DFT results

| formula | symmetry | system | functional | remark | largest spin moment on one atom [μB] | measured |
|---|---|---|---|---|---|---|
| Cu₂Ge₃O₈ | C2/m, no. 12 | - | mBEEF | not the ground state | 0.706 | - |
| YInO3 | P63cm | Mo substituting for In, 1 in 6 | HSE06 hybrid DFT | doubtful: the result may have an error that comes from the set-up or the analysis | 0.562 | - |
| Cs₂ThH₂S₄ | P1̄, no. 2 | Br(S) (next to 2 Th), 1/16 substitution | MS1 | - | 0.204 | - |
| cobalt(II) hexafluoroantimonate | P1̄, no. 2 | - | r²SCAN+rVV10 | - | 2.711 | - |
| Gadox (GOS) | - | - | DFT (PBEsol) | - | 6.777 | ordered moment = 6.78 μB (powder, for Gd, 1.8 K, magnetisation plateau above 12 T) |
| NaCr₅Se₈ | C2/m, no. 12 | - | r²SCAN+rVV10 | - | 3.191 | - |
| YCuO₃ | Pnma, no. 62 | Oᵢ[0], 40-atom supercell | r2SCAN meta-GGA | doubtful | 0.444 | - |
| perovskite InCrO₃ (001) surface | - | slab thickness = 10.3 Å | HSE06 hybrid DFT | not the ground state | 2.593 | - |
| VCoSi (112̄0) surface | R3̄m, no. 166 | slab thickness = 7.5 Å | r²SCAN+rVV10 | doubtful | 2.083 | - |
| aluminum nitride | - | Nb(Al), 1/24 substitution | r2SCAN meta-GGA | doubtful: differences from other cells or methods may come from unequal k-meshes, smearings or other settings | 0.975 | - |
| BaCoTaO₅ (110) surface | C2/c, no. 15 | slab thickness = 10.6 Å | HSE03 | - | 2.950 | - |
| Ba₂LaRuO₆ | P1̄, no. 2 | Lu(Ba), 1/6 substitution | DFT (PBEsol) | not the ground state; doubtful: differences from other cells or methods may come from unequal k-meshes, smearings or other settings | 1.497 | - |
| CePd₂Si₂ | - | slab model of the (100) surface, t ≈ 8 Å, outermost Ce atoms replaced with Sr | DFT (PBEsol) | - | 0.279 | - |
| Ag₂MnGeS₄ | I4̄, no. 82 | - | DFT (PBEsol) | - | 3.985 | - |
| Sr₂IrBiO₆ | P1̄, no. 2 | - | HSEsol | not the ground state; doubtful | 1.016 | - |
| Rb2SrCaAs2 | P-4m2 | Si substituting for As, 1 in 8 | HSE06 hybrid DFT | doubtful: differences from other cells or methods may come from unequal k-meshes, smearings or other settings | 0.200 | - |
| Rb₂H₂SeO₂Cl₄ | Cmc2₁, no. 36 | N(O) (3-fold site), 1/8 substitution | DFT (PBEsol) | doubtful: the cell's symmetry or starting geometry may have kept it from a lower structure | 0.136 | - |
| Ca2LaRuO6 | Pc | - | MS-PBEl | not the ground state | 2.038 | - |
| Co₂Pd₅AuNi₆ | C2, no. 5 | - | HSE06 hybrid DFT | - | 2.333 | - |
| tetragonal ADA (H₆AsNO₄) | - | W(As), 1/4 substitution | r²SCAN+D3(BJ) | doubtful: the cell's symmetry or starting geometry may have kept it from a lower structure | 0.129 | - |
| RbAmO₂F₂ (112̄0) surface | R3̄m, no. 166 | slab thickness = 4.2 Å | LDA+U | - | 3.383 | - |
| copper bismuth oxide | P4/ncc, no. 130 | - | r2SCAN meta-GGA | not the ground state | 0.632 | ordered moment = 0.93 μB (for Cu, 1.5 K, neutron powder diffraction) |
| Bi₂Si₃O₉ | P6₃/m, no. 176 | Re(Si), 1/6 substitution | DFT (PBEsol) | doubtful: two programs disagree under PBEsol | 0.436 | - |
| CsSnGaF₆ | P1, no. 1 | V(F)[0] (site 2 of 6), 27-atom supercell | HSE06 hybrid DFT | doubtful: differences from other cells or methods may come from unequal k-meshes, smearings or other settings | 0.195 | - |